First-principles data

With r²SCAN+rVV10, we obtain for SrCa5O6 (C2/m, no. 12) an average volume per atom of 14.2 Å^3/atom.
Experiment gives TeO3 (R-3c) a volume of 11.35 Å³/atom (diffraction). Calculations on beta-TeO3 with r²SCAN+rVV10 yield an average volume per atom of 11.3 Å^3/atom.
Experimentally, La4Ga2O9 (P21/c) has a volume of 16.34 Å³/atom (diffraction). With DFT-r2SCAN, we obtain for cuspidine-type La4Ga2O9 an average volume per atom of 16.3 Å^3/atom.
Calculations on V4W3Al (Pmmm, no. 47) with DFT-r2SCAN yield an average volume per atom of 14.4 Å^3/atom.
Calculations on CrAl7 (Cmmm, no. 65) with DFT-r2SCAN yield an average volume per atom of 15.5 Å^3/atom.
With r²SCAN+rVV10, we obtain for RbCdInAs2 (P3m1) (no spin) an average volume per atom of 28.9 Å^3/atom.
Calculations on PrSi2 (I41/amd) with DFT-r2SCAN yield an average volume per atom of 21.2 Å^3/atom.
Experiment gives TiO(SO4) (Pnma) a volume of 12.95 Å³/atom (298 K, diffraction). With r²SCAN+rVV10, we obtain for TiO(SO4) (Pnma, no. 62) an average volume per atom of 13.6 Å^3/atom.
Calculations on PbAs3 (C2/m, no. 12) with DFT-r2SCAN yield an average volume per atom of 26.0 Å^3/atom.
With DFT-r2SCAN, we obtain for Sr2PdGa3 (P-6m2, no. 187) an average volume per atom of 25.2 Å^3/atom.
Calculations on Ca2Rh3P (R-3m, no. 166) with DFT-r2SCAN yield an average volume per atom of 16.7 Å^3/atom.
Calculations on PdSO3 (P21/m) with r²SCAN+rVV10 yield an average volume per atom of 13.9 Å^3/atom.
Calculations on Ca4RuO6 (R-3c, no. 167) with DFT-r2SCAN yield an average volume per atom of 12.7 Å^3/atom.
Measurements on LiAu3 (Pm-3m) find a volume of 15.68 Å³/atom (diffraction). Calculations on L12 LiAu3 with DFT-r2SCAN yield an average volume per atom of 16.3 Å^3/atom.
Calculations on MgHf2N3 (Pnma, no. 62) with DFT-r2SCAN yield an average volume per atom of 11.2 Å^3/atom.
Calculations on Mn3FeRh2As3 (Amm2) with DFT-r2SCAN yield an average volume per atom of 14.8 Å^3/atom.
Calculations on CdAlBiTe (Pmn21, no. 31) with DFT-r2SCAN yield an average volume per atom of 33.5 Å^3/atom.
With DFT-r2SCAN, we obtain for InAlN2 (Pna21, no. 33) an average volume per atom of 12.7 Å^3/atom.
With DFT-r2SCAN, we obtain for RhZn4 (I4/m, no. 87) an average volume per atom of 13.6 Å^3/atom.
Calculations on NbV2S (Cmcm, no. 63) with DFT-r2SCAN yield an average volume per atom of 13.7 Å^3/atom.
With DFT-r2SCAN, we obtain for BaGaBi2 (Cmcm) an average volume per atom of 34.9 Å^3/atom.
With r²SCAN+rVV10, we obtain for BaBi2 (Cmcm, no. 63) an average volume per atom of 36.7 Å^3/atom.
With DFT-r2SCAN, we obtain for MgInGaTe4 (I-4, no. 82) an average volume per atom of 34.8 Å^3/atom.
With DFT-PBEsol, we obtain for RbCu4Se3 (P4/mmm) an average volume per atom of 19.4 Å^3/atom.